DFT results

BaPbMnZn2As2O2 (I4mm) was studied in SevenNet-0 (machine-learned potential), where its frequency of the lowest Γ-point optical mode (negative values denote imaginary frequencies) equals -44.84 cm-1.
Within DFT-r2SCAN, Ge4SSe2Te (P2/m) (at 4.5 GPa) is found to have a V/N of 21 A^3/atom.
Within DFT-r2SCAN, Hf3Zr3PtSb2 (P-62m) is found to have an enthalpy of formation of -0.8 eV per atom.
Within SevenNet-0 (machine-learned potential), WAg3 (Pm-3m) is found to have a longitudinal sound velocity vl (polycrystalline) of 3.669 km/s, a polycrystalline shear wave velocity of 1.667 km/s and a Debye temperature derived from elastic moduli of 215.0 K.
Within Stillinger-Weber (force field), cinnabar CdTe (P3121) is found to have a V/N of 32 A^3/atom. Experiment gives CdTe (F-43m) a volume of 34.01 Å³/atom (diffraction).
Within HSE06+D3(BJ), C2H4N4 (P2_1/c) is found to have an effective mass of electrons of 0.94 m₀.
ZnTaNbSb3 (I2_12_12_1) was studied in PET-OMat-S (machine-learned potential), where its arithmetic mean of the Voigt and Reuss shear moduli equals 77.93 GPa, its Hill-averaged Young's modulus equals 190.7 GPa, its Poisson's ratio (Hill) equals 0.224, its longitudinal sound velocity vl (polycrystalline) equals 4.796 km/s, its polycrystalline shear wave velocity equals 2.862 km/s and its Debye temperature derived from elastic moduli equals 344.6 K.
LiZrIrSn (F-43m) was studied in DFT (LDA), where its C44 equals 108.5 GPa, its Poisson's ratio (Hill) equals 0.284, its longitudinal sound velocity vl (polycrystalline) equals 5.054 km/s, its polycrystalline shear wave velocity equals 2.775 km/s and its Debye temperature derived from elastic moduli equals 364.8 K.
Within DD-r2SCANH, Al4GaSb5 (I-4) is found to have a calculated smallest direct gap of 1.953 eV. As measured, Al0.8Ga0.2Sb (alloy, F-43m) has a band gap of 1.49 eV (300 K, cast ingot, p-type 8.6e17 to 2.8e18 cm-3, optical).
Within MACE-MPA-0 (machine-learned potential), SrB2PtO6 (R-3) is found to have a V/N of 12 A^3/atom.
NbIr2Co (Ama2) was studied in DFT-PBEsol, where its V/N equals 14 A^3/atom.
Within MACE-MPA-0 (machine-learned potential), Co4Ni3Ag (P2/m) is found to have a frequency of the lowest Γ-point optical mode (negative values denote imaginary frequencies) of 73.20 cm-1.
gamma-Ge3N4 (-0.8% biaxial strain in the (110) plane) was studied in DFT-HSE06, where its density equals 6.714 g/cm3, its nearest-neighbor distance averaged over all atoms equals 1.903 Å, its shortest N–X distance (X in the first shell) equals 1.872 Å, its d_max from N to its first coordination shell equals 1.979 Å and its εzz (z normal to the (110) plane) equals 0.373 %. In experiments on unstrained Ge3N4 (γ, spinel, Fd-3m), the density is 6.57 g/cm³.
GaSc3N4 (Imm2) was studied in DFT-HSE06, where its calculated VBM–CBM gap equals 2.4 eV.
Ru2Co3Ni (Pm) was studied in optPBE-vdW, where its DOS within ~0.4 eV of EF equals 1.331 states/eV per atom, its DOS spin polarization near EF equals -14.31 % and its maximum local spin moment equals 1.654 μB.
Within DFT-PBEsol, MgCdTe2 (Amm2) (+2% uniaxial strain along [010]) is found to have a V/N of 34 A^3/atom.